Simulation summary

WTaS3Te [P3m1, no. 156] by rev-vdW-DF2 → atomic volume 21 Å^3/atom
NaLaSn2O6 [P4/mmm] by DFT-PBEsol → a 4.020 Å, unit-cell parameter c 8.173 Å, ρ_calc 6.226 g/cm3, avg. NN distance rNN 2.175 Å
Co2AgAl intermetallic [Fm-3m, no. 225] by LAK (remark: doubtful: it includes the strain energy of another functional's geometry) → E_f 0.3 eV per atom
CdMnSeTe [R3m, no. 160], +2% uniaxial strain along [0001], other dimensions held by PBE+U (remark: not the ground state) → reciprocal of the direction-averaged inverse hole effective mass 0.179 m_e, max. atomic spin moment ms 4.593 μB
potassium aluminum fluoride (KAlF4) [I-4m2, no. 119] by DFT (LDA) → elastic constant C13 24.48 GPa, elastic constant C33 48.50 GPa, elastic constant C44 19.34 GPa
La3GaN4 [Pm-3m] by DFT-PBEsol → ρ_calc 6.764 g/cm3, avg. NN distance rNN 2.553 Å, a 5.107 Å, average distance from the La site to its 6 nearest neighbors 2.553 Å
α-MnS [Fm-3m] by DFT-r2SCAN (remark: not the ground state) → atomic volume 18 Å^3/atom; vs measured: volume = 17.82 Å³/atom (diffraction)
Gd3WO6Cl3 [P63/m, no. 176] by PBE+U → max. atomic spin moment ms 6.840 μB
potassium lithium manganese fluoride (K2LiMnF6) [Fm-3m, no. 225] by DFT-PBEsol → atomic volume 13 Å^3/atom
chalcopyrite MgGeAs2, on the lattice of CdGeAs2 by PBE0@PBE → calculated VBM–CBM gap 1.9 eV
Al3P2As [Imm2, no. 44] by DFT-PBEsol (remark: doubtful) → effective mass of electrons 0.31 m_e
GeC3O8 [C2], +3% biaxial strain in the (001) plane by DFT-r2SCAN → reciprocal of the direction-averaged inverse hole effective mass 2.052 m_e, strain energy 8.059 meV/atom, half-trace of the in-plane stress tensor (compression negative) 5.125 GPa
Ge2Ga2Te5 [P-3m1, no. 164] by rev-vdW-DF2 → E_f -0.1 eV per atom
ZnGeO3 [Pnma, no. 62] by LDA (VWN) (remark: doubtful: it includes the strain energy of another functional's geometry) → energy relative to the R3c phase 19.46 meV/atom
GaAlSb2 [P3m1] by MACE-MPA-0 (machine-learned potential) → K0 51 GPa
trigonal Te [P3121], +3% biaxial strain in the (0001) plane, other dimensions held by PBEsol+D3 → lowest optical-branch frequency at the BZ center (negative for an imaginary mode) 70.28 cm⁻¹
CuRh2P2I2 [F-43m] by DFT-PBE → E_f -0.2 eV per atom
FeHg13 [C2/m] by DFT-PBEsol → atomic volume 23 Å^3/atom
ordered Zr0.375Hf0.625Si [Pmm2, no. 25], at 2 GPa by DFT-PBE → N(E) within ~0.4 eV of EF 0.469 states/eV per atom
ordered Hg0.5Zn0.5Se [P-3m1, no. 164] by r²SCAN+D3(BJ) (remark: doubtful: it includes the strain energy of another functional's geometry) → E_f -0.4 eV per atom
LiAg3H4F8 [R-3m], at 6 GPa by DFT-PBEsol → a 6.653 Å, ρ_calc 4.580 g/cm3, avg. NN distance rNN 1.399 Å, shortest H–X distance (X in the first shell) 1.107 Å, largest H–ligand distance in the first coordination shell 1.140 Å, relative volume variation -10.81 %
ZrSSe [P63mc, no. 186] by PBE+D3(BJ) (remark: doubtful) → N(E) within ~0.2 eV of EF 0.166 states/eV per atom
KYAg8 intermetallic [C2/m, no. 12], -1.5% biaxial strain in the (001) plane by DFT-PBE → N(E) within ~0.2 eV of EF 0.350 states/eV per atom, half-trace of the in-plane stress tensor (compression negative) -0.411 GPa
TiZrS2Se2, sheet by DFT-PBE → work function φ 5.6 eV